Calculated properties

Within hybrid DFT (HSE06), In4NPSbAs (I-4, #82) is found to have an atomic volume of 25 Å3/atom.
Sr2SBr2 (C2/m, #12) was studied in r2SCAN+D3(BJ), where its atomic volume equals 33 Å3/atom.
InCsSe (Cmcm, #63) was studied in hybrid DFT (HSE06), where its softest optical mode frequency at q = 0 (negative if unstable) equals 36.59 cm⁻¹.
Within hybrid DFT (HSE06), GaPt2La (R-3m, #166) (remark: doubtful: it includes the strain energy of another functional's geometry) is found to have a formation energy from the elements of -1.1 eV atom⁻¹.
BaRhO2 (Cmcm) was studied in MACE-MPA-0 (machine-learned potential), where its formation energy from the elements equals -1.7 eV atom⁻¹.
Within DFT (r2SCAN), Zn5Ti (P2/m, #10) is found to have a cell length a of 3.911 angstrom, a b-axis length of 3.987 angstrom, a length of lattice vector c of 5.887 angstrom, a ρ_calc of 7.182 g/cm³, a mean nearest-neighbour distance of 2.634 angstrom and an average nearest-neighbor distance around Ti (CN = 12) of 2.747 angstrom.
Within DFT (r2SCAN), VNbO5 (Pmn2_1, #31) ((001) plane strained biaxially by +0.8%) is found to have a calculated band gap of 2.1 eV.
PbSn2Ta9 (C2/m, #12) ((100) plane strained biaxially by -1.2%) was studied in DFT (r2SCAN), where its calculated band gap equals 0.0 eV.
NiMo3 (Pm-3n, #223) was studied in DFT (LDA), where its DOS within ~0.2 eV of EF equals 1.004 states/eV per atom, its VRH shear modulus G equals 117.1 GPa, its polycrystalline Young's modulus (Hill) equals 309.2 GPa, its C11 equals 534.8 GPa, its C12 equals 162.5 GPa and its C44 equals 85.11 GPa.
In the lab, unstrained ZnGeN2 (Pna21) shows a volume of 11.40 Å³/atom (diffraction). β-NaFeO2-type ZnGeN2 (uniaxially strained by +2% along [100]) was studied in DFT-PBEsol, where its atomic volume equals 11 Å3/atom.
Within DFT-PBEsol, Ca2BaI5Br (Cm, #8) is found to have a formation energy from the elements of -1.9 eV atom⁻¹.
Within r2SCAN+D3(BJ), MoWS4 (P-6m2, #187) is found to have a cell length a of 3.169 angstrom, a length of lattice vector c of 12.36 angstrom, a ρ_calc of 6.306 g/cm³, a mean nearest-neighbour distance of 2.403 angstrom, a distance from sulfur to the closest atom in its first coordination shell of 2.400 angstrom and a maximum first-shell bond length around sulfur of 2.405 angstrom.
Within DFT-PBEsol, Cd3HgZn2Te6 (Cm) is found to have a calculated min. direct gap of 0.453 eV.
ZnCuAgGeS4 (I-4, #82) was studied in PET-MAD-S 1.6 (machine-learned potential), where its bulk modulus K equals 69 GPa.
MoRhNi (P63/mmc) (on the lattice of TaRhNi) was studied in hybrid DFT (HSE06), where its total magnetic moment per atom equals 0.5 μ_B/atom.
Al7P2As3Sb2 (R3m, #160) was studied in DFT-PBEsol, where its atomic volume equals 24 Å3/atom.